Calculated properties

β-Ga2O3 [#12], (1 0 0) slab, 18.2 Å slab by DFT-PBE -> electron affinity χ 5.00 eV [expt.: electron affinity = 4 eV (single crystal, (100) face, photoemission spectroscopy)]